Calculated properties

| compound | space group | system | theory | remark | result | experiment |
|---|---|---|---|---|---|---|
| orthorhombic CsRb₈AuO | Cmcm | wavelength: 633, thickness: 10 | r2SCAN | - | redness a* 2; yellowness b* 44; chroma C* 44; share of sunlight that a flat surface absorbs 48 %; transmittance of daylight through a film 10 nm thick 90 %; width of the hyperbolic range of photon energy 0.00 eV | - |
| Sc10TaNb9O40 | P2 | - | r2SCAN | without LO-TO splitting | highest zone-center phonon 826 cm-1 | - |
| rhombohedral Ti₆Fe₇ | R-3 | double counting: fixed, bands: r2scan, kelvin: 600 | r2SCAN+DMFT at 600 K with a fixed double counting | - | resistivity's change with a tenth of the assumed scattering rate 55 % | - |
| monoclinic Ag₄SbPS₆ | Cm | - | r2SCAN | - | magnetic moment 0.00 μB/atom | - |
| orthorhombic ordered Sc₀.₅Ga₀.₅N | Pmc2₁ | - | r2SCAN | - | largest coupling of a longitudinal thickness vibration 18.3 %; largest longitudinal piezoelectric strain coefficient 29.9 pC/N; largest longitudinal piezoelectric stress coefficient 2.24 C/m²; largest transverse coefficient e31,f of a clamped film 2.57 C/m²; largest longitudinal piezoelectric voltage coefficient 144.1 mV m/N; largest harvesting figure e31,f²/ε 42.5 GPa | - |
| rhombohedral Y₃Zr₉Pt₉Au₃Sb₁₄As₂ | R3 | - | r2SCAN | - | volume 21.5 Å³/atom | - |
| cubic Ra₂CaWO₆ | Fm-3m | (210) surface | r2SCAN+U | - | surface energy 1.14 J/m2 | - |
| Y2Mo4O15 | P21/c | - | HSE06 | - | calculated band gap 4.80 eV | optical gap 3.5 eV (roughly, from a Tauc plot for an indirect gap, at an unstated temperature, by diffuse reflectance, on a powder) |